compound	space group	measured	method	remark	result
TiIn	Pmma	-	TPSS	-	formation energy -0.13 eV per atom
ordered Ga₂Sb₀.₅As₀.₅Bi	I-4	-	DFT-r2SCAN	-	lattice constant a 6.129 Å; lattice constant c 12.20 Å; density 6.473 g/cm³; mean distance to the nearest neighbour 2.572 Å
Au₂Al	Cmc2₁	-	PET-MAD-S 1.6 (machine-learned potential)	without LO-TO splitting	highest zone-center phonon 267 cm⁻¹
MgTe	F-43m	band gap = 3.6 eV	GW (G0W0@r2SCAN)	-	calculated smallest direct gap 4.029 eV